Computed values

| Compound | Space group | System | lab value | Method | Remark | Result |
|---|---|---|---|---|---|---|
| sphalerite zinc telluride | - | uniaxial strain ε = +1.2% along [001] | unstrained ZnTe (F-43m): band gap 2.26 eV (298 K) | DD-RSH-CAM | - | computed band gap 2.4 eV |
| ordered Sn₀.₅Ge₀.₅S₂ | Cmmm | - | - | r²SCAN | - | lowest optical phonon at the zone centre (negative if imaginary) -87.10 cm⁻¹ |
| Ga₂CS | I-42d | - | - | PBEsol | - | volume 16 Å³ per atom |
| Rb₂NaInI₄ | P2/m | (100)-plane biaxial strain: -1.5% | - | PBE0 | - | computed smallest direct gap 4.246 eV |
| VTa₂W₃ | P4/mmm | - | - | r2SCAN+SOC | - | energy of formation -0.1 eV per atom |
| magnesium boron nitride (Mg₃BN₃) | P4/mmm | uniaxial strain ε = -2.4% along [001] | unstrained Mg3BN3 (P63/mmc): volume 12.46 Å³/atom (diffraction) | LDA | - | volume 10 Å³ per atom |
| BeZn₃Se₄ | R3m | - | - | HSE06 | - | computed smallest direct gap 2.757 eV |
| La₃Zn₂Ga | P4/mmm | - | - | r²SCAN | - | volume 27 Å³ per atom |
| ordered K₀.₅Rb₀.₅TlO | Cm | - | - | EV93 | - | mean electron mass 0.44 electron masses |
| RhIr₇ | Fm-3m | - | - | BLYP | - | volume 15 Å³ per atom |
| TiAu₂ | I4/mmm | - | volume 16.74 Å³/atom (diffraction) | LDA | - | volume 16 Å³ per atom |
| BaIr₂BAs | I4mm | - | - | HSEsol | - | computed band gap 0.0 eV |
| ordered Mg₀.₇₅Zn₀.₂₅O | Pm-3m | (001)-plane biaxial strain: +2% | - | HSE06+BSE | - | refractive index at 589 nm with excitons 1.883 |
| V₂AuCu | P4/mmm | - | - | PBEsol | - | computed band gap 0.0 eV |
| SrO2 | C2/c | -2.25% biaxial strain in the (001) plane | - | DD-RSH-CAM | - | computed smallest direct gap 7.740 eV |
| MoNiAl₂ | Fm-3m | (001)-plane biaxial strain: +2% | - | PBEsol | without LO-TO splitting | top optical phonon 322 cm⁻¹ |
| MgPb₂S₂Se | I4/mmm | - | - | r²SCAN | - | energy of formation -0.9 eV per atom |
| HfSeH₂ | R3m | (0001)-plane biaxial strain: -2.25% | - | rev-vdW-DF2 | - | lowest optical phonon at the zone centre (negative if imaginary) 171.4 cm⁻¹ |
| SnSi3 | Pmma | -2% uniaxial strain along [001] | - | PBEsol | - | volume 23 Å³ per atom |
| ordered Ga₀.₄Al₀.₆P | I-4m2 | keeping the Ga₂Al₃As₅ lattice | - | r²SCAN | - | mean distance to the nearest neighbour 2.456 Å; mean distance from the P site to its 4 nearest neighbours 2.457 Å |
| MgHg₂Se₂Te | Imm2 | - | - | PET-OMat-S (machine-learned potential) | - | lowest optical phonon at the zone centre (negative if imaginary) 21.85 cm⁻¹; mean lattice thermal conductivity at 300 K 0.817 W/(m K); mean lattice thermal conductivity at 300 K with a single isotope of each element 0.820 W/(m K) |
| BaCa2SeO6 | R-3 | -1% biaxial strain in the (0001) plane | - | HSE06 | - | lowest optical phonon at the zone centre (negative if imaginary) 94.06 cm⁻¹ |
| Pd7Zn | I4/mmm | - | - | GFN1-xTB (tight binding) | - | volume 16 Å³ per atom |
| ScAl₅N₆ | P-4m2 | (110)-plane biaxial strain: -1.6% | - | r²SCAN | - | lattice constant a 3.146 Å; lattice constant c 13.20 Å; density 3.358 g/cm³; mean distance to the nearest neighbour 1.907 Å; shortest distance from Al to its first shell of neighbours 1.892 Å; longest distance from Al to its first shell of neighbours 1.896 Å |
| BeCd2S3 | P-3m1 | - | - | r²SCAN | - | density 5.185 g/cm³; mean distance to the nearest neighbour 2.558 Å; lattice constant a 3.643 Å; lattice constant c 9.197 Å; mean distance from the Be site to its 6 nearest neighbours 2.442 Å |
| ZnCd₂S₂Se | P1 | - | - | LDA | doubtful: it includes the strain energy of another functional's geometry | energy of formation -0.6 eV per atom |
| WSiC2 | Pmn21 | - | - | SG4 | - | energy of formation 0.3 eV per atom |
| MoCo₄Al₃ | P4/mmm | - | - | SevenNet-0 (machine-learned potential) | - | energy of formation -0.5 eV per atom |
| Li₄CuNI₂ | Immm | - | - | rev-vdW-DF2 | - | volume 20 Å³ per atom |
| CaAuAlSi₂ | I-4m2 | - | - | MACE-MPA-0 (machine-learned potential) | doubtful: it relaxed to a cell whose proportions differ from the given one's by over 8% | lowest optical phonon at the zone centre (negative if imaginary) 24.54 cm⁻¹ |
| ScCuOS | P4/nmm | at 5 GPa | - | PBEsol | without LO-TO splitting | top optical phonon 604 cm⁻¹ |
| BaSr2MgSi2O8 | P-3m1 | - | - | HSE06 | - | energy of formation -3.1 eV per atom |